Simulation summary

1. Tl2CuInCl6 (P-3m1, no. 164): GGA-PBE average volume per atom 28.3 Å³/atom
2. PbSrTi2O6 (P4mm): GGA-PBEsol (remark: without LO-TO splitting) top zone-centre optical mode 768 cm-1
3. sphalerite zinc telluride, +2.4% biaxial strain in the (001) plane: bond-order (force field) min. optical phonon freq. at Γ (imag. as negative) 232.8 cm-1
4. Al5N4As (I-4): r²SCAN C33 259.3 GPa, C44 144.8 GPa, VRH Poisson's ratio 0.255, Vickers hardness (empirical model) 14.76 GPa, polycrystalline longitudinal elastic wave velocity vl 9.078 km/s, transverse sound velocity vt of the polycrystalline aggregate 5.207 km/s
5. bismuth antimonate (Cmmm, no. 65): HSE06@PBE computed band gap 1.91 eV
6. lithium calcium germanate (I-42m, no. 121): GGA-PBEsol average volume per atom 10.8 Å³/atom; vs experiment: volume = 10.89 Å³/atom (diffraction)
7. Ga2Al2PAs3 (P-4m2, no. 115): GGA-PBEsol (remark: doubtful) relative permittivity εr (electronic contribution, averaged over directions) 11.12, direction-averaged n(0) 3.335
8. InGa2ScN4 (P3m1, no. 156): HSEsol computed minimum direct band gap 2.213 eV
9. tetragonal strontium titanium oxide, -2.4% biaxial strain in the (001) plane: rigid-ion Morse (force field) (remark: doubtful) average volume per atom 11.8 Å³/atom; vs experiment: unstrained SrTiO3 (I4/mcm): volume = 11.84 Å³/atom (diffraction)
10. rock-salt tin monophosphide (Fm-3m, no. 225), -4.5% uniaxial strain along [001]: PBE+D3(BJ) (remark: without LO-TO splitting) top zone-centre optical mode 262 cm-1
11. LaGa3 (Pm-3m, no. 221): GGA-PBEsol formation energy -0.52 eV atom⁻¹
12. PtNi3Ge4 (Cmmm), at 4 GPa: GGA-PBEsol average volume per atom 13.0 Å³/atom
13. PbSn (R-3m), -1.5% biaxial strain in the (10-10) plane: LDA (remark: doubtful) E_strain 1.876 meV per atom
14. Cd5MgS5Se (P3m1), at 0.5 GPa: GGA-PBE conduction-band effective mass 0.14 mₑ
15. SnSi3O8 (Immm, no. 71): WC conduction-band effective mass 0.35 mₑ
16. Hf3Ge3N8 (C2, no. 5): PET-MAD-S 1.6 (machine-learned potential) min. optical phonon freq. at Γ (imag. as negative) 58.21 cm-1